r²SCAN gives SrP2N4 (P21, No. 4) a cell volume per atom of 12.3 A^3/atom.
r2SCAN+rVV10 predicts that a PtKRbGe(11-20) slab (P3m1, No. 156) has a surface formation energy of 0.42 J/m^2.
VASP (PBEsol) gives Ga-doped Ge (10^20.7 cm⁻³) grown at 500 °C a log10 of the hole concentration in cm⁻³ of 20.70.
Our DFT code (PBEsol) gives ZrO2: monoclinic ZrO2 with 1 C added and 3 O removed, in charge state −1, structure 8b4f9e a relative energy (starting structure = 0) of -0.39 eV.
r²SCAN gives Pt2IrSr6 (P-62m, No. 189) a cell volume per atom of 30.2 A^3/atom.
r2SCAN+rVV10 predicts that a CdHg2Cl6(0001) slab (P-31m, No. 162) has an ionisation energy of 7.95 eV.
HSE06+D3 gives CdCsBr3 (P63/mmc, No. 194) an enthalpy of formation of -1.45 eV/atom. Measurements on it find a formation enthalpy of -743 kJ/mol (powder, 298.1 K, solution calorimetry).
r2SCAN+rVV10 predicts that LaKAsCl (P4/mmm, No. 123) has a net magnetic moment μ of 0.00 μ_B/atom.
PBE gives an Al3AuLa(1 0 0) slab (I4mm, No. 107) a WF of 4.00 eV.
HSE (25% exact exchange in Si, 33% in Ge) defect energies with mass action gives Si with 23% Ge, doped with 10^19 cm⁻³ Zn, grown at 700 °C a log10 of the hole concentration in cm⁻³ of 17.54, a base-10 logarithm of the compensating charge per cubic centimeter of 14.32 and a thermodynamic supersaturation of 0.771 eV.
PBE gives a FeLaSi(0 0 1) slab (P4/nmm, No. 129) (spin-restricted) a WF of 2.35 eV. Measurements on FeLaSi (P4/nmm) find a work function of 3.2 eV (powder).
r2SCAN+rVV10 gives BeB2C2 (Pmmn) a cell volume per atom of 7.7 A^3/atom.
LDA gives interstitial He in CrB-type ZrAl (Cmcm) a binding energy (BE) of one additional He atom of -1.78 eV, an excess volume of the cell with one added He atom over the pristine cell of 3.6 Å³ and a He-induced change in net cell magnetic moment (one atom added) of 0.00 μ_B.
r²SCAN predicts that LaSr2F7 (Imm2, No. 44) has an enthalpy of formation of -4.28 eV/atom.
PBE gives a Pb3Th(1 1 0) slab (Pm-3m, No. 221) a surface formation energy of 0.59 J/m^2.
HSE06 predicts that ZnInIO6 (P321) has a calculated band gap of 2.99 eV.
Our DFT code (PBE) predicts that Rh3Au/Pt(111) (ε = +2%, T = 200 °C) has a mean d-band energy of -1.61 eV, a lowest energy of exchange with the subsurface layer of -0.38 eV, a C-O stretch freq. (CO, top site) of 2024 1/cm, a desorption temperature (T_d) of 608 K and a fractional coverage of CO of 0.74 ML.
DD-r2SCANH with spin-orbit coupling gives TaO2Cl (Cmcm) a calculated band gap of 4.28 eV.
PBEsol gives GaSb at +2% strain a ΔE_f relative to the binaries of 0.0 meV atom⁻¹.
r²SCAN gives MoSe2: monolayer MoSe2 with 1 C, 1 O and 1 H added, and 1 Se removed, structure 3e0b6e a relative energy (starting structure = 0) of 0.71 eV.
PBE predicts that a RuAc2(1 0 0) slab (I4/mcm, No. 140) has a surface formation energy of 0.25 J/m^2.
PBE gives BaCu2 (P6/mmm) a cell volume per atom of 25.1 A^3/atom.
r2SCAN+rVV10 predicts that Ag2SiSe3 (P1) has a net magnetic moment μ of 0.00 μ_B/atom.
r²SCAN predicts that PtLa2CaGe2 (P21/m, No. 11) has a spin polarization of the current (negative for minority spin) of 0.0 %.